Computed values

Crystal & Symmetry & Case & Functional & Remark & Result & experiment \\
\hline
B2 TiRu & - & ε_[110] = +2.4%, uniaxial & r2SCAN & without LO-TO splitting & highest zone-center phonon frequency 235 cm-1 & - \\
SrCaTi$_{2}$O$_{6}$ & Cmmm, #65 & +1% (001) biaxial strain & rigid-ion Morse (force field) & - & volume 11.8 Å³/atom & - \\
ordered In$_{0.25}$Ga$_{0.75}$N & P3m1, #156 & - & PBE & - & calculated band gap 0.62 eV & In0.25Ga0.75N (alloy, P63mc): band gap 2.55 eV (film, 105 nm, 295 K, optical transmission) \\
KLaHfFeO$_{6}$ & F-43m, #216 & - & PBEsol & - & volume 11.8 Å³/atom & - \\
La$_{2}$CCl & R-3m, #166 & - & PBEsol & - & lattice constant a 3.813 Å; lattice constant c 21.59 Å; density 5.960 g/cm³; mean distance to the nearest neighbour 2.739 Å & a = 3.878, c = 21.691 Å (diffraction) \\
nickel & Fm-3m, #225 & - & revTPSS & - & volume 10.4 Å³/atom & volume 10.94 Å³/atom (293 K, diffraction) \\
B$_{5}$AlN$_{6}$ & R3, #146 & - & PBE & - & formation energy -1.05 eV/atom & - \\
AgCuCl$_{2}$ & P3m1, #156 & pressure: 6 GPa & PBE+D4 & without LO-TO splitting & highest zone-center phonon frequency 339 cm-1 & - \\
Fe6PtCo & P4/mmm & - & PBE & - & net magnetic moment 2.30 μB/atom & - \\
hexagonal perovskite rubidium nickel trichloride & - & -3% (0001) biaxial strain & WC & - & net magnetic moment 0.40 μB/atom & - \\
Ge7SeTe6 & R3 & -3.6% biaxial strain in the (0001) plane & PBEsol & doubtful: it relaxed to a cell whose proportions differ from the given one's by over 8% & energy relative to the unstrained cell 21.09 meV/atom; mean in-plane stress, positive in tension -3.513 GPa & - \\
Mo$_{6}$PtAl & Pm-3, #200 & - & PET-OMat-S (machine-learned potential) & - & bulk modulus 217 GPa & - \\
CrFeCoAg & F-43m & on the lattice of CrFeCoZn & PBEsol & doubtful & net magnetic moment 1.57 μB/atom & - \\
LaNiGa$_{2}$ & Cmmm, #65 & pressure: 6 GPa & PBEsol & - & density of states within about 0.2 eV of the Fermi level 0.708 states/eV per atom & - \\
Ca$_{3}$SeTe$_{2}$ & P-6m2, #187 & - & rev-vdW-DF2 & - & lowest optical phonon at the zone centre (negative if imaginary) 59.08 cm⁻¹ & - \\
cubic barium titanium oxide & - & - & PBEsol & - & calculated smallest direct gap 1.841 eV & band gap 3.41 eV (thermal gap from high-temperature equilibrium conductivity (above 600 C), conductivity minimum vs PO2) \\
ordered Sn$_{0.25}$Si$_{0.75}$ & P-3m1, #164 & under biaxial strain of -1.5% in the (10-10) plane, other dimensions fixed & PBEsol & - & energy relative to the unstrained cell 6.018 meV/atom; mean in-plane stress, positive in tension -2.883 GPa & - \\
CsCu2Br3 & Cmcm & -0.5% uniaxial strain along [010] & PBEsol & - & volume 28.0 Å³/atom & unstrained CsCu2Br3 (Cmcm): volume 29.52 Å³/atom (diffraction) \\
HTT La$_{2}$NiO$_{4}$ & - & - & PBEsol & - & density 6.861 g/cm³; mean distance to the nearest neighbour 2.178 Å; lattice constant a 3.913 Å; lattice constant c 12.66 Å; mean distance from the Ni site to its 4 nearest neighbours 1.957 Å & a = 3.855, c = 12.652 Å (K2MgF4 type); La2NiO4 (Fmmm): density 7.02 g/cm³ (powder, 298 K, from literature cell parameters, X-ray density) \\
ordered RuGe$_{0.75}$Si$_{0.25}$ & R3, #146 & - & PET-OMat-S+D3(BJ) (machine-learned potential) & without LO-TO splitting & highest zone-center phonon frequency 409 cm-1 & - \\
Mg$_{2}$Ni$_{3}$P & R-3m, #166 & uniaxially strained by +1.5% along [0001], zero transverse strain & PBE & - & mean distance to the nearest neighbour 2.456 Å; shortest distance from P to its first shell of neighbours 2.333 Å; longest distance from P to its first shell of neighbours 2.333 Å & - \\
niobium monoarsenide & I4$_{1}$md, #109 & lattice fixed to that of NbP & PBE & - & mean distance to the nearest neighbour 2.545 Å; mean distance from the As site to its 6 nearest neighbours 2.546 Å & - \\
In$_{2}$AlSb$_{3}$ & Cm, #8 & - & PET-OMat-S (machine-learned potential) & - & energy relative to the Cm order with 44% unlike pairs -5.402 meV/atom & - \\
Mg$_{4}$N & Pm-3m, #221 & - & revPBE & without LO-TO splitting & highest zone-center phonon frequency 406 cm-1 & - \\
CuFeSeTe & Pmm2, #25 & -1.6% (001) biaxial strain & LDA & - & largest spin moment on one atom 2.788 μB & - \\
Na$_{2}$TaVO$_{6}$ & P4/mmm, #123 & - & r2SCAN & - & largest spin moment on one atom 0.000 μB & - \\
InGa$_{2}$As$_{3}$ & C222, #21 & - & GFN1-xTB (tight binding) & - & energy relative to the I-4m2 order -7.231 meV/atom & - \\
3R-molybdenum(IV) sulfide & R3m, #160 & - & optB88-vdW & - & volume 18.4 Å³/atom & volume 17.68 Å³/atom (diffraction) \\
PbSnAs$_{2}$ & R3m, #160 & - & PET-OMAD-S+D3(BJ) (machine-learned potential) & without LO-TO splitting & highest zone-center phonon frequency 242 cm-1 & - \\
CaMg2Bi2 & P-3m1 & -1.5% uniaxial strain along [0001] & r2SCAN & without LO-TO splitting & highest zone-center phonon frequency 244 cm-1 & - \\
1T-platinum(IV) selenide & - & - & r2SCAN & - & density of states within about 0.2 eV of the Fermi level 0.130 states/eV per atom & - \\
InGa2Al3N6 & P3m1 & -0.8% biaxial strain in the (10-10) plane & PBE & without LO-TO splitting & highest zone-center phonon frequency 809 cm-1 & - \\